First-principles data

Task: estimate the HSE result for SnNi3 [P63/mmc].
Answer: density of states within about 0.4 eV of the Fermi energy 0.399 states/eV per atom

Q: What does GAM give for a neutral missing O atom (V_O) (6-fold site) in MoCa6O8 [Fm-3m] (calculated in a cell of 30 atoms)?
A: The density of states within about 0.4 eV of the Fermi energy is 0.302 states/eV per atom, the spin polarization near EF is 93.03 %, the total spin magnetic moment of the cell is 4 μB and the highest spin magnetic moment among all atomic sites is 1.808 μB.

Task: estimate the GGA-PBEsol result for an Y atom occupying a Sn lattice site (Y_Sn) in Sn2Mn [I4/mcm] (1 in every 16 substituted).
Answer: density of states within about 0.4 eV of the Fermi energy 0.663 states/eV per atom, spin polarization near EF -29.76 %, total spin magnetic moment of the cell 16.3 μB and highest spin magnetic moment among all atomic sites 2.481 μB

Task: estimate the r²SCAN result for a neutral Mg interstitial in MgY2Ni [P4/mmm] (32-atom cell).
Answer: density of states within about 0.4 eV of the Fermi energy 0.675 states/eV per atom

Task: estimate the r²SCAN+SOC result for a Ti atom occupying a Nb lattice site (Ti_Nb) (site 1 of 4) in W2Nb2CN3 [P3m1] (8.33% Ti-doped).
Answer: density of states within about 0.4 eV of the Fermi energy 0.231 states/eV per atom

Task: estimate the r²SCAN result for HfTi3Mo4N4 [I4mm].
Answer: density of states within about 0.4 eV of the Fermi energy 0.499 states/eV per atom, VRH shear modulus G 143.1 GPa, E_VRH 363.1 GPa, ΔH_mix relative to HfMoN (P4/nmm) and TiMoN (P4/nmm) 16.18 meV atom⁻¹, νH 0.269 and longitudinal wave velocity of the polycrystalline aggregate 7.232 km s⁻¹

Experimentally, Ni0.5Pt0.5 (alloy, Fm-3m) has an ordered moment of 0.28 μB (for Ni, magnetic diffuse neutron scattering).
Task: estimate the vdW-DF2 result for CuAu-type PtNi.
Answer: density of states within about 0.4 eV of the Fermi energy 1.525 states/eV per atom, spin polarization near EF -23.27 % and highest spin magnetic moment among all atomic sites 0.562 μB

Task: estimate the HISS result for neutral antisite Pt on the As sublattice (Pt_As) in GaPt5As [P4/mmm] (calculated in a cell of 28 atoms).
Answer: density of states within about 0.4 eV of the Fermi energy 0.372 states/eV per atom

Q: What does r²SCAN give for a Cu atom occupying a Ni lattice site (Cu_Ni) in NiV7 [I4/mmm] (1 in every 4 substituted)?
A: The density of states within about 0.4 eV of the Fermi energy is 1.095 states/eV per atom.

Q: What does r²SCAN give for Ag3Pd2Ni3 [C2]?
A: The density of states within about 0.4 eV of the Fermi energy is 0.770 states/eV per atom, the spin polarization near EF is -61.08 % and the highest spin magnetic moment among all atomic sites is 0.752 μB.

Task: estimate the HSE result for a Ga atom occupying a Sn lattice site (Ga_Sn) (4-fold site) in Sn2Ir2Ba [Cmme] (1 in every 12 substituted).
Answer: density of states within about 0.4 eV of the Fermi energy 0.425 states/eV per atom

Task: estimate the GGA-PBEsol result for Al2InNi4Y [C2/m].
Answer: density of states within about 0.4 eV of the Fermi energy 0.620 states/eV per atom

Task: estimate the GGA-PBEsol result for a neutral missing Cu atom (V_Cu) in CuBa2GeSi2 [Fmmm] (calculated in a cell of 24 atoms).
Answer: density of states within about 0.4 eV of the Fermi energy 0.424 states/eV per atom

Task: estimate the GGA-PBEsol result for a Pd atom occupying a Pt lattice site (Pd_Pt) in NiPtCo2Fe4 [P4/mmm] (1 in every 4 substituted).
Answer: density of states within about 0.4 eV of the Fermi energy 1.153 states/eV per atom, spin polarization near EF -29.38 %, total spin magnetic moment of the cell 57.84 μB and highest spin magnetic moment among all atomic sites 2.651 μB

Task: estimate the r²SCAN result for Mn3Fe4Pd3Ni4 [P4mm].
Answer: density of states within about 0.4 eV of the Fermi energy 0.692 states/eV per atom, spin polarization near EF -58.72 %, VRH shear modulus G 58.10 GPa, E_VRH 155.1 GPa, C11 226.5 GPa and C12 83.53 GPa

Q: What does GGA-PBEsol give for a neutral Yb vacancy in YbBi2O4Cl [P4/mmm] (32-atom cell)?
A: The density of states within about 0.4 eV of the Fermi energy is 0.657 states/eV per atom.